- CuGeF6 (P-1): DFT-HSE06 computed electronic band gap 4.68 eV
- CsSrH2F (P4/mmm), P = 0.5 GPa: DD-r2SCANH+SOC computed electronic band gap 5.40 eV
- MgBe2As2 (P-3m1): DFT-r2SCAN computed electronic band gap 0.84 eV
- HfNb2Mo (Immm): AM05 computed electronic band gap 0.00 eV
- ordered In0.5Ga0.5P0.25As0.75 (P3m1), ε = +3.6% along [0001], all other strain components zero: DFT-HSE06 computed electronic band gap 0.25 eV
- Cu3AsSeS3 (R3m): DFT-PBEsol computed electronic band gap 0.00 eV
- MgInBr2Cl (P4/mmm), +2% uniaxial strain along [110]: DFT (LDA) computed electronic band gap 2.40 eV
- WO3 (P4/nmm), +3% shear, axes [001] and [110]: AM05 computed electronic band gap 0.55 eV [experiment: unstrained WO3 (monoclinic): band gap = 2.6 eV (approximate value)]
- Y4Te3Se4 (C2/m): DFT (LDA) computed electronic band gap 1.32 eV
- chalcopyrite ZnSiP2, +0.5% equibiaxial strain in (001): DFT-r2SCAN computed electronic band gap 1.51 eV [experiment: unstrained ZnSiP2 (I-42d): band gap = 2.08 eV (300 K, pseudodirect, reflectance spectra)]
- α-nitrogen (N), P = 3 GPa: DD-RSH-CAM computed electronic band gap 13.76 eV [experiment: N2 (Pa-3): optical gap = 8.5 eV (film, 6 K, VUV absorption)]
- Heusler MnCo2Sn, uniaxial strain ε = +1.5% along [110]: DFT-HSE06 computed electronic band gap 0.00 eV
- YNiGa2Al4 (P4/mmm): DFT-HSE06 computed electronic band gap 0.00 eV
- kesterite Cu2ZnSnSe4 (I-4), +4.5% shear strain between [110] and [001]: DFT-r2SCAN (remark: doubtful: the gap is so narrow that the bands may be crossed or inverted) computed electronic band gap 0.05 eV [experiment: unstrained Cu2ZnSnSe4 (kesterite, I-4): band gap = 1.0 eV (approximate value)]
- SrZrO2S (P4mm): DFT (LDA) computed electronic band gap 3.04 eV
- LiAlO2 (I-42d), using the LiGaO2 cell parameters: DD-RSH-CAM computed electronic band gap 9.07 eV